Simulation summary

intermetallic Co3Pt2Fe3 (#166) by MACE-MPA-0 (machine-learned potential) => lowest zone-center optical phonon frequency (negative if imaginary) 51.07 cm^-1
silver copper indium sulfide Ag2CuInS4 (#42) by DFT-r2SCAN => density of states within about 0.4 eV of the Fermi energy 0.622 states/eV per atom, configurational energy (I-4 ordering taken as zero) -0.631 meV/atom
SnGe3Se3Te (Amm2), -1% biaxial strain in the (100) plane by r²SCAN0 => calculated E_g 0.99 eV
molybdenum trichloride (#221) by DFT (LDA) => volume 25.5 Å3/atom [expt.: MoCl3 (C2/c): volume 22.32 Å³/atom (diffraction)]
BeZnSeTe (#25), -2% (010) biaxial strain by DFT-r2SCAN => calculated E_g 1.68 eV
LiFeBr2I2 (#5), +0.75% (001) biaxial strain by DFT-HSE06 => calculated E_g 2.65 eV
ZrTiN2 (P2/m) by SevenNet-0 (machine-learned potential) => volume 11.1 Å3/atom
intermetallic CoNi4 (#71), in the unit cell of RuNi4 by DFT-PBEsol => net spin moment 0.85 μ_B/atom
chalcopyrite copper gallium sulfide by PBE0 => calculated E_g 2.86 eV [expt.: band gap 2.5 eV (10 K, free-exciton photoluminescence)]
Y4Au4SiGe3 (Cm), +2.4% biaxial strain in the (010) plane by DFT-r2SCAN => largest Si–ligand distance in the first coordination shell 2.531 Å, strain component in the direction normal to (010) -1.924 %
K5AgO2Se (#123), +2% [001] uniaxial strain by DFT-HSE06 => calculated minimum direct energy gap 2.788 eV, directionally averaged hole effective mass (harmonic mean) 2.098 m0, strain energy per atom 1.546 meV/atom, uniaxial tensile stress (negative in compression) 0.833 GPa
zinc scandium gallium oxide Zn4ScGaO7 (#194) by MACE-MPA-0+D3(BJ) (machine-learned potential) => lowest zone-center optical phonon frequency (negative if imaginary) 23.93 cm^-1